Fe₆GaGe (P-6m2), biaxially strained by -1% in the (0001) plane | r²SCAN | net moment 1.86 μB per atom
TiMnTe4 (P-3m1) | r2SCAN+rVV10 | net moment 0.52 μB per atom
Co₂Pt₇ (P-31m) | r²SCAN | net moment 0.70 μB per atom
Mn₂IrCo₃Ga₂ (P-4m2) | BLYP | net moment 1.03 μB per atom
ZnNi₅ (P-62m) | PBEsol | net moment 0.31 μB per atom
Ba₂MnGa₂O₆ (R-3m), pressurized to 5 GPa | TASK | net moment 0.27 μB per atom
Ca₂Co₂CuO₅ (Amm2), biaxially strained by +2% in the (001) plane | r²SCAN (remark: doubtful: the run may have ended in a false, metastable or unconverged electronic or spin state) | net moment 0.48 μB per atom
Zr2FeRh (Cmmm) | PBEsol | net moment 0.18 μB per atom
NdRu₂CP (Cmcm) | r²SCAN | net moment 0.62 μB per atom
TiHf2TaO8 (C222) | HSEsol (remark: not the ground state) | net moment 0.08 μB per atom
Tm₃PbB (Pm-3m), constrained to the Tm₃PbC lattice | PBEsol | net moment 0.93 μB per atom
Eu₂H₃Cl (P-3m1), biaxially strained by +1.6% in the (0001) plane | PBEsol+SOC | net moment 2.32 μB per atom
Mn₄NiAl₅ (P4/mmm), biaxially strained by -1% in the (100) plane | PBEsol | net moment 0.86 μB per atom [lab value: unstrained Ni0.2Mn0.8Al (alloy, Pm-3m): saturation moment per atom = 0.62 μB (4 K, vibrating sample magnetometry)]
CdMnO₃ (I4/mcm) | r²SCAN (remark: not the ground state) | net moment 0.60 μB per atom
MgY₂Ni₉ (R3m), biaxially strained by -1.5% in the (10-10) plane | HSE06 | net moment 0.28 μB per atom
RhCo₆ (C2/m), biaxially strained by +1.5% in the (001) plane | TM | net moment 1.64 μB per atom
manganese aluminum (Pm-3m), biaxially strained by +0.5% in the (110) plane | PBEsol | net moment 0.94 μB per atom
URh₂Si₂ (Fmmm), biaxially strained by +1.5% in the (110) plane | PBEsol | net moment 0.00 μB per atom
FeCoNi6 (Pmm2) | PBEsol (remark: doubtful) | net moment 1.02 μB per atom
La3CoInS7 (P63), spins alternating (0001) planes | r²SCAN | net moment 0.08 μB per atom
Hf₂VS₄Te₂ (Cm) | MS1 | net moment 0.17 μB per atom
IrMn (P4/mmm), [110], [001] shear strain component = +2.4% | HSE06 | net moment 0.19 μB per atom
eriochalcite (H₄CuO₂Cl₂), pressurized to 7.5 GPa | r2SCAN+rVV10 | net moment 0.11 μB per atom
CoPd₄NiSn₂ (Amm2) | PBEsol | net moment 0.16 μB per atom
C10H10FeN4O10 (P-1), at 3 GPa | optB88-vdW | net moment 0.11 μB per atom
Sr₂CrTaO₆ (P4/mcc) | LAK (remark: not the ground state) | net moment 0.30 μB per atom
BaNiO2 (P3121), spins 120° order | LDA+U | net moment 0.00 μB per atom
TiFeCoGe (F-43m), constrained to the CrFeCoGe lattice | LDA | net moment 0.19 μB per atom
uranium dibismuthide (Pnma) | HSE12s | net moment 0.69 μB per atom
RbCrTeO₆ (P312), pressurized to 15 GPa | LDA | net moment 0.11 μB per atom
FeRh4AuGa2 (P4/mmm) | HSE06 | net moment 0.67 μB per atom
CdNiO2 (Pmmm), on the lattice of MgNiO2 | PBEsol+SOC | net moment 0.00 μB per atom